MgTe in Pm-3n, (111) surface by r²SCAN+rVV10 -> VBM depth below vacuum 5.97 eV
CrNbRuSe₆ in P1̄ by r²SCAN+rVV10 -> atomic volume 21.3 Å³ per atom
Sr₂MgAlN₃ in Pc by r2SCAN meta-GGA -> atomic volume 14.9 Å³ per atom
Ru₂CuSn in P3 by r2SCAN meta-GGA -> heat of formation 0.03 eV atom⁻¹
Sn₂IrO₆ in Pbcn by r²SCAN+rVV10 -> heat of formation -1.53 eV atom⁻¹
Ti₃MoFe₄ in Im3̄m, double counting: fixed, bands: pbesol, kelvin: 600 by PBEsol+DMFT at 600 K with a fixed double counting, paramagnetic -> energy gap from paramagnetic DMFT 0.0 eV, m*/m_band (DMFT) 1.82, γ per formula unit (DMFT) 55.8 mJ/(mol K²), maximum single-axis long-lived local moment of the paramagnetic phase from DMFT 0.61 μ_B, maximum DMFT instantaneous local moment √⟨m_z²⟩ 1.82 μ_B
ScHfGe₂N₅ in P1̄ by r2SCAN meta-GGA -> atomic volume 12.3 Å³ per atom
PdGa2O5 in P2/m by r2SCAN meta-GGA -> volumetric mass density 6.12 g/cc, ΔE vs. competing phases 12 meV/atom, E_coh per atom 4.46 eV atom⁻¹
AsTeF in Cmc21 by r²SCAN+rVV10 -> atomic volume 22.8 Å³ per atom
MnO in I4̄m2 by r²SCAN+U -> atomic volume 13.2 Å³ per atom; vs experiment: MnO (Fm-3m): volume = 10.98 Å³/atom (diffraction)
LuCuO3 in R3c by r²SCAN+U -> K0 137 GPa
LiBe4In4Al5Si6N20 in Pc by r2SCAN meta-GGA -> electronic dielectric permittivity εel (r2SCAN meta-GGA) 4.68
VMo2Cr in R-3m by r2SCAN meta-GGA -> maximum local moment m_max 2.22 μ_B, μ_0M_s 0.00 T, Fermi-level spin polarization magnitude 0.00 %, ferromagnetic stabilization energy relative to the lowest competing magnetic order -132 meV per magnetic atom
Hg₅GaP₂O in P1̄ by r²SCAN+rVV10 -> volumetric mass density 9.37 g/cc, ΔE vs. competing phases 74 meV/atom, E_coh per atom 2.26 eV atom⁻¹, electronic DOS g(EF) 0.13 per eV per atom
Li2CuVO4 in Imma by r²SCAN+U -> heat of formation -1.98 eV atom⁻¹
ZnSc2O3(TeO3) in P21/c, no spin by r²SCAN+rVV10 -> computed Eg (direct) 3.80 eV
Sc4ZrN2 in C2/m by r2SCAN meta-GGA -> heat of formation -1.24 eV atom⁻¹
Zn₂Co₃IrS₈ in P4̄3m by r²SCAN, harmonic -> minimum optical phonon frequency at q = 0 (r2SCAN, imaginary given as negative) 98 cm⁻¹, max. phonon frequency at q = 0 (r2SCAN, without NAC) 430 cm⁻¹, DFT (r2SCAN) frequency of the lowest-lying period-doubling lattice mode (imaginary taken as negative) 56 cm⁻¹, frequency of the leading phonon instability in r²SCAN (negative, 0 if no mode is unstable) 0 cm⁻¹, highest phonon frequency calculated with r2SCAN 430 cm⁻¹, mean vibrational frequency from the r²SCAN functional 267 cm⁻¹
BaMn₃FeF₁₁ in P6₃ by r2SCAN meta-GGA -> G 19 GPa, elastic modulus 53 GPa
Cu₂IrO₅ in C2/c by r2SCAN meta-GGA -> atomic volume 10.2 Å³ per atom
ZrNbSi in Pnma by r2SCAN meta-GGA -> net spin moment 0.00 μ_B/atom
Ti₃MoN₅ in C2/m by r2SCAN meta-GGA -> atomic volume 9.8 Å³ per atom
Nb₄Si in P4/nbm by r2SCAN meta-GGA -> volumetric mass density 7.74 g/cc, ΔE vs. competing phases 55 meV/atom, E_coh per atom 6.42 eV atom⁻¹, electronic DOS g(EF) 0.74 per eV per atom; vs experiment: Nb4Si (phase not stated): density = 8.01 g/cm³ (pycnometric)
CaMnFe₄O₈ in R3m by r²SCAN+U -> heat of formation -1.92 eV atom⁻¹
DyMo₄Fe₈ in I4/mmm, (211)-oriented surface by r2SCAN meta-GGA -> surface energy 2.54 J m⁻²
La₂TbTiO₆ in Pmc2₁ by r²SCAN+U (remark: 4f moments left out) -> net spin moment 0.00 μ_B/atom
Ca₄N₂ClF in R3̄m by TASK -> computed TASK lowest direct band gap minus fundamental band gap 0.00 eV
Ca₂ZrCrC₂N₂ in P6₃/mmc by r2SCAN meta-GGA -> heat of formation -0.92 eV atom⁻¹
Hf₇Si in P2₁/m by r2SCAN meta-GGA -> volumetric mass density 12.56 g/cc, ΔE vs. competing phases 60 meV/atom, E_coh per atom 6.39 eV atom⁻¹, electronic DOS g(EF) 0.50 per eV per atom
Ba₃SrSc₂Os₂O₁₂ in Pn3̄m by r2SCAN meta-GGA -> K0 166 GPa
Zn₃GaN₃ in R3m by r2SCAN meta-GGA -> atomic volume 11.6 Å³ per atom
Ta₅Ge in P3̄c1 by r2SCAN meta-GGA -> net spin moment 0.00 μ_B/atom